First-principles data

Formula  Symmetry  System  experimental value  Method  Remark  Formation energy [eV/atom]
monoclinic Ge2OF5  C2/m  -  -  SevenNet-0 (machine-learned potential)  -  -2.1
TaZr2W4Al  P4/mmm  -  -  DFT-r2SCAN  -  0.2
trigonal HfSiC2  P3m1  -  -  LAK  doubtful: it includes the strain energy of another functional's geometry  -0.2
monoclinic Cs6ZnSnTe6  Cm  -  -  DFT-PBE  doubtful: it includes the strain energy of another functional's geometry  -0.9
HfTi2NbN4  P2/m  -  -  rev-vdW-DF2  -  -1.8
rhombohedral Ge2Bi2Te5  R3m  -  Ge2Bi2Te5 (P-3m1): formation enthalpy -210 kJ/mol (powder, 298 K, EMF of concentration cells)  r2SCAN+rVV10  doubtful: it includes the strain energy of another functional's geometry  -0.1
ZrSnSe4  -  2D form  -  SCAN  -  -0.9
Ge2Bi4Se3Te5  R3m  -  -  rev-vdW-DF2  -  0.0
monoclinic TaNbO5  Pm  -  -  RPBE  doubtful: it includes the strain energy of another functional's geometry  -2.6
trigonal Mn2BiI  P3m1  -  -  DFT-PBE  -  0.2
Co3NiGeSi3  R3  -  -  DFT-PBEsol  doubtful: it includes the strain energy of another functional's geometry  -0.6
trigonal InAl2BSb4  P3m1  -  -  PET-OMAD-S (machine-learned potential)  -  0.2